Simulation summary

r2SCAN predicts that Zr4Al2S [C2/m] has a volume per atom of 20.0 A^3/atom. r2SCAN predicts that Mn6AlSi [P4/mmm] has a volume per atom of 12.7 A^3/atom. r²SCAN+rVV10 gives C17H12Cl4N2O4 [P-1, #2] a volume per atom of 11.5 A^3/atom. r2SCAN predicts that ScRuZn2 [I4/mmm, #139] has a volume per atom of 14.9 A^3/atom. r2SCAN predicts that Hf3NiPd3As4 [Pm] has a volume per atom of 17.5 A^3/atom. r²SCAN+U predicts that CoP4O11 [P2_1/c, #14] has a volume per atom of 13.1 A^3/atom. Experimentally, it has a volume of 12.88 Å³/atom (diffraction). r2SCAN predicts that ZnTi9S16 [Pc] has a volume per atom of 18.6 A^3/atom. r2SCAN gives Lu5Ir4Si10 [P4/mbm] a volume per atom of 17.1 A^3/atom. r2SCAN gives Rb2CuF4 [Cmce, #64] a volume per atom of 17.1 A^3/atom. r2SCAN predicts that Ra2Mn2OSe2F2 [I4/mmm, #139] has a volume per atom of 21.0 A^3/atom. r2SCAN predicts that RbVO2(SeO4)·3H2O [P21] has a volume per atom of 11.4 A^3/atom. r2SCAN predicts that NbPd4Cu2 [P1, #1] has a volume per atom of 14.3 A^3/atom. r2SCAN gives SrCoRuP2 [I-4m2, #119] a volume per atom of 17.5 A^3/atom. r2SCAN predicts that KNaRuO4 [P2_1/m, #11] has a volume per atom of 17.1 A^3/atom. r2SCAN predicts that LaCuSn2 [Cmcm, #63] has a volume per atom of 24.5 A^3/atom. r2SCAN gives Ba3Sr2Au2 [C2/m, #12] a volume per atom of 44.0 A^3/atom. r2SCAN gives Ba3MgZn8 [P3m1, #156] a volume per atom of 23.6 A^3/atom. r²SCAN+rVV10 gives Sb7O6F9 [Aem2] a volume per atom of 16.3 A^3/atom. r2SCAN predicts that Sc4GaTe2Se [P2/m, #10] has a volume per atom of 23.2 A^3/atom. r2SCAN gives CaYS2 [P6_3/mmc, #194] a volume per atom of 22.1 A^3/atom. r2SCAN predicts that Nb5Mn3 [P4/mmm, #123] has a volume per atom of 15.2 A^3/atom. r2SCAN gives Ba2Pd6ZnGa [C2/m] a volume per atom of 21.6 A^3/atom. r2SCAN gives La2Ag2Sn [Immm] a volume per atom of 26.8 A^3/atom. r2SCAN gives Mg5Bi [Pmmn, #59] a volume per atom of 23.8 A^3/atom.